Simulation summary

DFT-LDA predicts that trigonal ordered BeCd0.5Zn1.5Te3 in P3m1, #156 (+4.5% shear strain between [1-100] and [11-20]) has a strain energy per atom of 4.737 meV atom⁻¹ and a shear stress τ of 1.302 GPa.

r²SCAN gives cubic TaAuZn2 in Fm-3m, #225 an average DOS within approximately ±0.2 eV of the Fermi level of 0.624 states/eV per atom, a ⟨vF⟩ of 3.423 10⁵ m/s, a polarization-averaged intraband plasma energy of 4.055 eV and a directionally averaged resistivity–mean free path product of 13.90 10⁻¹⁶ Ω m².

GGA-PBEsol predicts that trigonal Sc3HfAl2C2 in P3m1, #156 has a calculated bandgap energy of 0.00 eV.

GGA-PBEsol predicts that tetragonal NaCuZnSnSe4 in I-4, #82 has an elastic stiffness coefficient c33 of 59.81 GPa, an elastic stiffness coefficient c44 of 16.23 GPa, a Poisson's ratio (Hill) of 0.375, a polycrystalline longitudinal elastic wave velocity vl of 3.693 km/s, a S-wave velocity of the polycrystalline material of 1.653 km/s and an elastic Debye temperature θD of 189.3 K.

PET-MAD-S 1.6+D3(BJ) (machine-learned potential) gives beta-cristobalite silica in I-42d, #122 (+1.5% biaxial strain in the (100) plane) a strain energy per atom of 2.693 meV atom⁻¹ and a mean in-plane stress (negative in compression) of 1.818 GPa.

r²SCAN predicts that orthorhombic Co4Ni in Immm, #71 has a min. optical phonon freq. at Γ (imag. as negative) of 122.3 cm⁻¹.

r²SCAN gives cubic TiPtAl2 in Fm-3m, #225 a density ρ of 8.258 g/cm3, a mean distance to the closest neighbouring atom of 2.687 angstrom, a unit-cell edge length a of 6.204 angstrom and a mean distance between the platinum site and the 8 closest atoms of 2.687 angstrom.

GGA-PBEsol predicts that SrCu2O3 in Cmmm has a min. optical phonon freq. at Γ (imag. as negative) of 104.0 cm⁻¹.

HSE predicts that rhombohedral CuSn2Sb in R-3m, #166 has a calculated bandgap energy of 0.00 eV.

GGA-PBEsol gives orthorhombic AgTaNbMo3 in Cmm2, #35 a min. optical phonon freq. at Γ (imag. as negative) of 23.86 cm⁻¹, an e-ph coupling constant of 0.949 and an average distance an electron travels between collisions at 300 K of 5.096 nm.

GGA-PBEsol predicts that tetragonal Hf2PdAg in P4/mmm, #123 has a min. optical phonon freq. at Γ (imag. as negative) of 70.02 cm⁻¹.

PET-OMAD-S (machine-learned potential) predicts that rhombohedral In3B2AsSb4 in R3m, #160 (remark: doubtful: the cell isn't fully relaxed) has a bulk modulus of 56 GPa.

GGA-PBEsol predicts that rhombohedral ordered CdS0.8Se0.2 in R3m, #160 (at 2 GPa) (remark: without LO-TO splitting) has a highest optical phonon frequency at Γ of 306 cm⁻¹.

GGA-PBEsol gives HfVGe in P4/nmm an electron-phonon resistivity at 300 K of 15.8 uOhm cm.

GGA-PBEsol predicts that tetragonal Ba3SnO4 in I4/mmm, #139 has an average DOS within approximately ±0.2 eV of the Fermi level of 0.241 states/eV per atom, a VRH shear modulus G of 30.57 GPa, an isotropic Young's modulus in the Voigt–Reuss–Hill (VRH) scheme of 80.09 GPa, an elastic stiffness coefficient c11 of 156.3 GPa, an elastic stiffness coefficient c12 of 78.69 GPa and an elastic stiffness coefficient c13 of 27.66 GPa.

r2SCAN+D3(BJ) predicts that 2H-niobium disulfide (+6.75% shear strain between [1-100] and [0001]) has a mean distance to the closest neighbouring atom of 2.466 angstrom, a distance from sulfur to the closest atom in its first coordination shell of 2.464 angstrom and a maximum distance from S to its first-shell neighbors of 2.476 angstrom.

HSE predicts that tetragonal Zn2Pb3Te5 in I-4m2, #119 has a calculated minimum direct energy gap of 1.142 eV.

GGA-PBEsol predicts that monoclinic Ba3CoO6 in C2/m, #12 has a volume of 15.4 A^3/atom.

r2SCAN+D3(BJ) predicts that monoclinic ordered LaPtI0.25Br0.75 in Cm, #8 has a formation energy of -1.70 eV atom⁻¹.

r²SCAN gives rock-salt zinc oxide in Fm-3m, #225 a volume of 9.8 A^3/atom. In experiments on ZnO (P63mc), the volume is 11.80 Å³/atom (diffraction).

PET-OMat-S (machine-learned potential) predicts that hexagonal Pt5In in P-62m, #189 (+0.8% biaxial strain in the (0001) plane) has a min. optical phonon freq. at Γ (imag. as negative) of 63.23 cm⁻¹.

GGA-PBEsol gives tetragonal ordered Mg0.25Cd0.25Zn0.5S in P-42m, #111 a calculated bandgap energy of 1.98 eV.

DFT-LDA predicts that orthorhombic Ag2ZnSiS2Se2 in Fmm2, #42 has a directionally averaged hole effective mass (harmonic mean) of 0.653 mₑ.

DFT-LDA gives hexagonal Ag2CoSn in P6_3/mmc, #194 (on the lattice of Mg2CoSn) a net spin moment of 0.26 Bohr magnetons per atom.